Simulation summary

Sr2Pd4As2SbP (P4mm) ((100)-plane biaxial strain: +1.6%) was studied in DFT-PBEsol, where its volume per atom equals 20.6 Å³/atom.
Pd3AuCu4 (Pmm2) (-3% uniaxial strain along [001], other dimensions held) was studied in DFT-PBE (remark: doubtful: the k-mesh, or the interpolation on it, may be too coarse), where its electronic density of states near the Fermi level (within about 0.2 eV) equals 0.413 states/eV per atom.
Within DFT-PBE, BaLa2Zr (P-6m2) is found to have an electronic density of states near the Fermi level (within about 0.2 eV) of 1.483 states/eV per atom.
h-BN (P63/mmc) (+2.25% shear strain between [1-100] and [11-20]) was studied in GFN1-xTB (tight binding) (remark: without LO-TO splitting), where its highest phonon wavenumber at q = 0 (without LO–TO splitting) equals 1269 cm⁻¹. In the lab, unstrained BN (hexagonal, AA' stacking, P63/mmc) shows a highest zone-centre phonon of 1366 cm⁻¹ (Raman spectroscopy).